r2SCAN gives Be4CdTe5 in I-4m2 (-0.8% uniaxial strain along [001]) a volume of 25 Å³/atom. vdW-DF3-opt1 predicts that ScNi4Al in Cmmm has a volume of 13 Å³/atom. PBEsol predicts that La2Cr2O3Te2 in I4/mmm (remark: not the ground state) has a volume of 18 Å³/atom. HSE06 predicts that MgK2ZnH6 in Fm-3m has a volume of 12 Å³/atom. r2SCAN predicts that HgN2 in C2/m has a volume of 25 Å³/atom. BEEF-vdW predicts that Si2CGe in Fmm2 has a volume of 17 Å³/atom. PET-OMAD-S (machine-learned potential) predicts that K2AgRhH6 in P-3m1 has a volume of 15 Å³/atom. CHGNet 0.3.0 (machine-learned potential) gives Na3TeF in Pm-3m (at 6 GPa) a volume of 18 Å³/atom. LDA predicts that AlSBr in Pmn2_1 has a volume of 24 Å³/atom. HSE06 predicts that YScCu2Ga2 in P-3m1 (P = 3 GPa) has a volume of 18 Å³/atom. MACE-MPA-0 (machine-learned potential) predicts that TaSi3C4 in P3m1 has a volume of 12 Å³/atom. HSE06+D3(BJ) gives TiVS4 in P2/m a volume of 17 Å³/atom. HISS+SOC predicts that ScZrIr2 in P4/mmm has a volume of 17 Å³/atom. r2SCAN predicts that MgCd4Se3S2 in C2 has a volume of 27 Å³/atom. r2SCAN gives VTiSn2C4 in P3m1 a volume of 14 Å³/atom. EAM (force field) predicts that CoNi7 in Cmmm has a volume of 11 Å³/atom. HSE06 predicts that AgAuInAlS2Se2 in C2 has a volume of 24 Å³/atom. r2SCAN+SOC gives TiNiGa in P-62m (under biaxial strain of +1% in the (10-10) plane) a volume of 14 Å³/atom. In experiments on unstrained TiNiGa (P-62m), the volume is 14.08 Å³/atom (diffraction). PET-OMAD-S (machine-learned potential) predicts that Ta4NbV2 in Cmmm has a volume of 16 Å³/atom. LAK gives TiZrC2 in R-3m a volume of 12 Å³/atom. PET-OMAD-S (machine-learned potential) gives beta-Ga2O3 in C2/m (under biaxial strain of +3% in the (010) plane) a volume of 11 Å³/atom. As measured, unstrained Ga2O3 (C2/m) has a volume of 10.44 Å³/atom (273 K, diffraction). PBEsol gives Nb2Ta in C2/m (remark: doubtful: it relaxed to a cell whose proportions differ from the given one's by over 8%) a volume of 18 Å³/atom. r2SCAN50 predicts that K2SiAs2 in Ibam has a volume of 29 Å³/atom. r2SCAN+D3(BJ) gives BiSbSeTe2 in P2/m (-1.5% [010] uniaxial strain) a volume of 32 Å³/atom. r2SCAN predicts that Lu2BiSbO6 in R3 has a volume of 17 Å³/atom. HSE06 gives AlB2-type ScZn2 (under biaxial strain of -1% in the (0001) plane) a volume of 17 Å³/atom. PET-OMat-S (machine-learned potential) gives Ru2AlSi in Fm-3m (+1% uniaxial strain along [110]) a volume of 13 Å³/atom. r2SCAN predicts that ordered AlP0.6As0.4 in Imm2 (P = 1 GPa) has a volume of 21 Å³/atom. r2SCAN predicts that CsRbCu4V2S8 in Pm has a volume of 24 Å³/atom. PBEsol predicts that rock salt SiC has a volume of 8 Å³/atom. As measured, SiC (R3m) has a volume of 10.33 Å³/atom (diffraction). r2SCAN predicts that Cs2Te in Fm-3m has a volume of 60 Å³/atom. OFR2 gives Ta5Pd2 in I4/mmm (+1.6% biaxial strain in the (001) plane) a volume of 17 Å³/atom.